When Pb₇Bi₄Se₁₃ (space group C2/m) is calculated with RPBE (remark: it relaxed far from the starting structure), the calculated band gap is 0.78 eV. In experiments on it, the band gap is 0.29 eV (monoclinic).
We ran r²SCAN0 on ZnCo2O4 (space group Fd-3m) and found that its calculated band gap is 5.42 eV. In experiments on ZnCo2O4 (Fd-3m), the optical gap is 2.26 eV (film, optical transmission).
We ran HSE06 with spin-orbit coupling on chalcopyrite CdGeP₂ (space group I-42d) (with r2SCAN cell and atomic positions) and found that its calculated band gap is 1.67 eV. When CdGeP2 (I-42d) is measured, the band gap is 1.8 eV.
We ran LAK on spinel ZnCr₂Se₄ and found that its calculated band gap is 1.00 eV. As measured, it has an optical gap of 1.3 eV (spinel, 298 K).
When Ba3ThSe7 (space group Imm2) is calculated with HSE06+D3, the calculated band gap is 1.69 eV.
We ran HSE06 with spin-orbit coupling on stolzite (PbWO₄) (with r2SCAN cell and atomic positions) and found that its calculated band gap is 4.17 eV. When it is measured, the optical gap is 4.3 eV (exciton peak from polarized reflectivity).
We ran r²SCANh on beta-Ag₂Te and found that its calculated band gap is 0.17 eV. In the lab, it shows a band gap of 0.06 eV (bulk).
We ran r²SCAN0 on kesterite Cu₂ZnGeS₄ and found that its calculated band gap is 3.05 eV. Experiment gives it a band gap of 2.25 eV (single crystal, spectroscopic ellipsometry at room temperature).
When FeOCl (space group Pmmn) (at the r2SCAN+U+rVV10 geometry) is calculated with HSE06 hybrid DFT, the calculated band gap is 2.93 eV. In the lab, it shows a band gap of 1.9 eV.
When orthorhombic I (space group Cmce) (on the r2SCAN+rVV10 structure) is calculated with G₀W₀@HSE06, the calculated band gap is 2.20 eV. In the lab, I (Cmce) shows a band gap of 1.3 eV.
When AgBiP₂Se₆ (space group R-3) (r2SCAN+rVV10 optimized structure) is calculated with r²SCAN0, the calculated band gap is 2.88 eV. When it is measured, the band gap is 1.6 eV (an indirect gap, at 20 K, by optical transmission, on a thin flake).
When orthorhombic perovskite SrPbO₃ (with r2SCAN cell and atomic positions) is calculated with G₀W₀@r²SCAN, plus r²SCAN's shift by spin-orbit coupling, the calculated band gap is 1.56 eV. In the lab, it shows a band gap of 1.76 eV (optical).
When K₃Ta₂AsS₁₁ (space group Cc) (with r2SCAN cell and atomic positions) is calculated with r²SCANh, the calculated band gap is 2.73 eV. When it is measured, the optical gap is 2.21 eV (powder, electronic absorption spectroscopy).
We ran mTASK on Rb(H₂SeO₃)(HSeO₃) (space group P2₁2₁2₁) (with r2SCAN cell and atomic positions) and found that its calculated band gap is 5.57 eV. Experiment gives it an optical gap of 4.84 eV (single crystal, 293 K, optical absorption edge).
We ran r²SCAN0 on γ-CuBr (space group F-43m) and found that its calculated band gap is 3.15 eV. In the lab, it shows an optical gap of 2.97 eV (the lowest exciton, extrapolated to 0 K).
We ran HSE06+D3 on wolframite-type NiWO₄ (remark: D3 may have made this false) and found that its calculated band gap is 4.06 eV. As measured, it has a band gap of 3.0 eV (monoclinic wolframite, powder, 300 K, optical absorption).
When Cs2SnP2Se6 (space group P21/c) is calculated with MS2, the calculated band gap is 2.32 eV. In the lab, it shows a band gap of 2.06 eV (monoclinic).
We ran B3LYP on CsCuZrS₃ (space group Cmcm) (with r2SCAN cell and atomic positions) and found that its calculated band gap is 1.91 eV. Experimentally, CsCuZrS3 (Cmcm) has a band gap of 1.42 eV (diffuse reflectance).
When CsInTe₂ (space group C2/c) is calculated with HSEsol, the calculated band gap is 2.29 eV. When CsInTe2 (I4/mcm) is measured, the band gap is 2.16 eV.
When orthorhombic Ba₂SiO₄ (with r2SCAN cell and atomic positions) is calculated with G₀W₀@r²SCAN, plus r²SCAN's shift by spin-orbit coupling, the calculated band gap is 7.47 eV.
We ran B3LYP on crocoite (PbCrO₄) (with r2SCAN cell and atomic positions) and found that its calculated band gap is 3.24 eV. Measurements on PbCrO4 (P21/c) find a band gap of 2.3 eV.
When ilmenite (FeTiO₃) (cell and ions relaxed in r2SCAN+U) is calculated with G₀W₀@HSE06 with spin-orbit coupling, the calculated band gap is 2.49 eV.
We ran G₀W₀@r²SCAN on rock-salt PbSe (space group Fm-3m) (r2SCAN+rVV10 optimized structure) and found that its calculated band gap is 0.89 eV. As measured, it has a band gap of 0.26 eV (295 K, optical absorption edge).
When CaZn₂P₂ (space group P-3m1) (with r2SCAN cell and atomic positions) is calculated with B3LYP, the calculated band gap is 2.00 eV.
We ran HISS on CuSO4·5H2O (space group P-1) (on the r2SCAN+rVV10 structure) and found that its calculated band gap is 5.86 eV.
When ThOS (space group P4/nmm) (with r2SCAN cell and atomic positions) is calculated with HSE06 hybrid DFT, the calculated band gap is 2.06 eV. In the lab, ThOS (P4/nmm) shows a band gap of 2.22 eV (single crystal, single-crystal optical absorption).
We ran G₀W₀@PBE on K3B6O10Br (space group R3m) (on the r2SCAN structure) and found that its calculated band gap is 8.33 eV.
We ran r2SCAN meta-GGA on PbBiO2Cl (space group Cmcm) and found that its calculated band gap is 2.57 eV. When PbBiO2Cl (Cmcm) is measured, the optical gap is 2.45 eV (at an unstated temperature, by diffuse reflectance, on a powder).
When RbSb (space group P2₁2₁2₁) (r2SCAN+rVV10 optimized structure) is calculated with DD-r²SCANH with spin-orbit coupling, the calculated band gap is 1.40 eV. In the lab, it shows a band gap of 0.88 eV.
We ran r²SCAN, corrected for spin-orbit coupling on omeiite (OsAs₂) (space group Pnnm) and found that its calculated band gap is 0.77 eV. When it is measured, the optical gap is 0.9 eV (at 300 K, by optical reflection, on a polycrystal).
We ran DFT (PBE) on pyrochlore La₂Hf₂O₇ and found that its calculated band gap is 4.20 eV. Experiment gives La2Hf2O7 (pyrochlore, Fd-3m) an optical gap of 5.55 eV (film, indirect, annealed at 950 C, transmittance Tauc plot).
When K3CdB5O10 (space group P21/c) (on the r2SCAN structure) is calculated with HLE17, the calculated band gap is 5.28 eV.